Crystal	Symmetry	System	Theory	Remark	Result	experimental value
RuCoNiSi6	#107	pressure: 1.5 GPa	SevenNet-0 (machine-learned potential)	-	V/N 13.7 A^3/atom	-
γ-cobalt(II) orthosilicate	-	biaxial ε∥ = +1.6%, (110) plane	GGA-PBEsol	-	electronic density of states near the Fermi level (within about 0.4 eV) 0.559 states/eV per atom; near-EF spin polarization -99.33 %; largest on-site spin moment 2.540 Bohr magnetons; total energy per atom referenced to zero strain 4.907 meV atom⁻¹; mean biaxial stress (tension positive) 5.231 GPa	unstrained Co2SiO4 (Pnma): ordered moment 3.9 μB (for Co, 4.2 K, Co1 (4a) site, neutron diffraction)
lutetium oxyselenide	#164	-	r2SCAN+D3(BJ)	-	V/N 15.7 A^3/atom	-
Heusler TiRu2Al	-	-	DFT-LDA	-	V/N 13.4 A^3/atom	-
Si5GeN8	Cc	+1% biaxial strain in the (001) plane	r²SCAN	-	V/N 10.9 A^3/atom	-
SiGe	#156	pressure: 2 GPa	GW (G0W0 from PBE)	-	computed Eg (direct) 1.189 eV	-
Co3Pd3Sn2	#160	-	MACE-MPA-0 (machine-learned potential)	without LO-TO splitting	highest-frequency Γ mode without LO–TO splitting 202 cm^-1	-
Ba4Fe3F14	#189	-	PBE+U	-	total magnetic moment per atom 0.19 μB/atom	-
Pt3Pd2Ni3Si4	#6	-	GGA-PBE	-	length of lattice vector a 6.295 Å; length of lattice vector b 3.593 Å; c-axis lattice parameter 7.181 Å; crystal density 11.11 g/cc; avg. NN distance rNN 2.345 Å; angle β between the conventional lattice vectors a and c 90.73 degrees	-
In4Te2SeS	P3m1	-	PBE+D3	doubtful: it includes the strain energy of another functional's geometry	formation energy from the elements -0.42 eV per atom	-
Cu6GeGa	#25	-	GGA-PBEsol	-	V/N 12.1 A^3/atom	-
A-type yttria	#164	biaxial ε∥ = +1%, (11-20) plane	MACE-MPA-0 (machine-learned potential)	-	V/N 14.0 A^3/atom	unstrained Y2O3 (Ia-3): volume 14.90 Å³/atom (295 K, diffraction)
La2YAlO6	#123	-	HSEsol	-	computed band gap Eg 3.23 eV	-
CuAgB2C2	#164	-	r²SCAN	-	electronic density of states near the Fermi level (within about 0.2 eV) 0.152 states/eV per atom	-
Ta2Se5	#65	-	GGA-PBE	-	formation energy from the elements -0.38 eV per atom	-
In6AsSb5	#8	-	GGA-PBEsol	-	formation energy from the elements -0.09 eV per atom	-